Calculated properties

Experiment gives Au2Pb (Fd-3m) a plasma energy of 3.9 eV (single crystal, reflectivity). r2SCAN gives Au2Pb (space group Fd-3m) a free-carrier plasma frequency of 2.55 eV, a root-mean-square Fermi velocity of 5.49 ×10⁵ m/s and a bulk resistivity × electron mean free path of 44.0 ×10⁻¹⁶ Ω m².
r2SCAN gives La6CoIrIn2 (space group I4/mmm) a ρλ product along the least favorable axis of 24.2 ×10⁻¹⁶ Ω m².
r2SCAN gives ordered Na2AuSb0.5P0.5 (space group Amm2) an electron effective mass along a of 0.081 mₑ, an electron mass parallel to the b-axis of 0.56 mₑ and a me* along c of 0.62 mₑ.
r2SCAN predicts that Sc2HfNi4Si4 (space group Immm) has a formation energy per atom of -0.85 eV atom⁻¹.
HSE06 predicts that KBr4 (space group P-1) has a calculated E_gap of 2.69 eV.
r2SCAN+rVV10 predicts that TlAg2TeBr8 (space group P2/m) has a mean Bader charge on thallium atoms of 0.83 e, a mean Bader charge on silver atoms of 0.57 e, a mean Bader charge on tellurium atoms of 1.37 e and a mean Bader charge on bromine atoms of -0.42 e.
r2SCAN+rVV10 gives ordered In0.5Al0.5Se (space group C2/c) an electron effective mass at 4° from the c axis of 0.13 mₑ, a mn* at 4° to the bc-plane normal of 0.42 mₑ and an electron mass parallel to the b-axis of 0.48 mₑ.
r2SCAN+U gives Rb2Cu3F8 (space group C2/m) a nearest-neighbour bond length d(Cu–F) of 1.89 Å and a nearest-neighbour bond length d(Rb–F) of 2.69 Å.
r2SCAN gives Ag3BiF8 (space group P2) a formation energy per atom of -1.61 eV atom⁻¹.
r2SCAN gives CsNa2TaO4 (space group I-42m) an electron effective mass of 0.55 mₑ.
r2SCAN+U predicts that Pb2Mo(PO4)(P2O7) (space group P21/c) has a mean Bader charge on lead atoms of 1.56 e, a mean Bader charge on molybdenum atoms of 2.10 e, a mean Bader charge on phosphorus atoms of 3.87 e and a mean Bader charge on oxygen atoms of -1.53 e.
r2SCAN predicts that Ca2IrPtN (space group P4/mmm) has a DOS at the Fermi level (SOC included) of 0.28 per eV per atom and a cohesive energy including spin-orbit coupling of 4.85 eV atom⁻¹.
r2SCAN+rVV10 gives C22H28CoN2O10 (space group P-1) a second-order elastic constant C11 of 20.7 GPa, a second-order elastic constant C12 of 11.2 GPa, a second-order elastic constant C13 of 10.1 GPa, a second-order elastic constant C22 of 24.1 GPa, a second-order elastic constant C23 of 12.5 GPa and a second-order elastic constant C33 of 22.0 GPa.
r2SCAN+U predicts that Ni2GaO2(BO3) (space group Pbam) has a me* along c of 2.1 mₑ, an electron mass parallel to the b-axis of 21 mₑ and an electron effective mass along a of 38 mₑ.
r2SCAN predicts that rhombohedral HoOF has an electron effective mass of 1.30 mₑ.
r2SCAN predicts that TlCu2MnS4 (space group I-42m) has a local magnetic moment on Cu of -0.15 μB, a local magnetic moment on Mn of 3.92 μB and a local magnetic moment on S of -0.04 μB.
HSE06 gives Cu3MnS4 (space group I-42m) a calculated band gap in one spin channel of 3.49 eV.
r2SCAN gives Fr2KAl3F12 (space group R-3m) a Bader volume averaged over Fr sites of 39.1 Å3, a Bader volume averaged over K sites of 18.3 Å3, a Bader volume averaged over Al sites of 3.0 Å3 and a Bader volume averaged over F sites of 14.3 Å3.
r2SCAN+U gives CsRbMnF6 (space group F-43m) a formation energy per atom of -2.94 eV atom⁻¹.
r2SCAN predicts that Sc3Zn2Al4 (space group C2/m) has a nearest-neighbour bond length d(Zn–Al) of 2.51 Å and a nearest-neighbour bond length d(Sc–Al) of 2.96 Å.
r2SCAN predicts that Y2IrGa2 (space group C2/m) has an imaginary part of the interband dielectric function at 0.5 eV of 46, an imaginary part of the interband dielectric function at 0.75 eV of 39, an imaginary part of the interband dielectric function at 1 eV of 28, an imaginary part of the interband dielectric function at 1.25 eV of 26, an imaginary part of the interband dielectric function at 1.5 eV of 20 and an imaginary part of the interband dielectric function at 2 eV of 16.
r2SCAN+rVV10 gives Ba2Au3Bi5 (space group Ibam) a mean Bader charge on barium atoms of 1.33 e, a mean Bader charge on gold atoms of -0.81 e and a mean Bader charge on bismuth atoms of -0.05 e.
r2SCAN+rVV10 gives Na2AgScI6 (space group R3) an average volume per atom of 36.0 Å³/atom.
r2SCAN gives La3Pt4Zn4 (space group Immm) a bandwidth of hyperbolic dispersion of 0.00 eV and an average interband contribution to Im(ε) in the 800–2500 nm range of 44.
r2SCAN+rVV10 gives Tl5Se2Br (space group I4/mcm) an average volume per atom of 30.0 Å³/atom.
HSE06 predicts that CsRbLiI3 (space group Cmcm) has a calculated direct gap Eg^dir of 4.85 eV, a calculated fundamental gap including spin–orbit effects of 4.57 eV and a calculated spin-orbit-corrected direct band-gap energy of 4.57 eV.
r2SCAN gives Sc6IrCu5 (space group Cmmm) a color coordinate L* of 70, a CIELAB a* (+ red, − green) of 6, a CIELAB yellow-blue coordinate b* of 13 and a chroma C* of 14.
r2SCAN gives Ag7PbF12 (space group Cm) a formation energy per atom of -1.42 eV atom⁻¹.
r2SCAN predicts that Hf2Au2In (space group P42/mnm) has an occupation n_5d per Hf atom of 3.1, an occupied Hf 5d band centre relative to EF of -2.92 eV, an occupation n_5d per Au atom of 9.4, an occupied Au 5d band centre relative to EF of -6.07 eV, an occupation n_5s per In atom of 1.2 and an occupied In 5s band centre relative to EF of -6.43 eV.
r2SCAN shifted to the HSE06 gap + SOC predicts that H3SI (space group R3m) has a no(589 nm) of 2.26 and a c-axis refractive index at 589 nm of 1.99.
r2SCAN predicts that Sr2CaCu4O8 (space group Cmmm) has a reflectance (λ = 450 nm) of 31 %, a reflectance (λ = 550 nm) of 26 %, a reflectance (λ = 633 nm) of 35 % and a reflectance (λ = 650 nm) of 37 %.
r2SCAN gives Sc5Mg2Rh2Ag (space group P4/mbm) a g(EF) of 0.79 per eV per atom.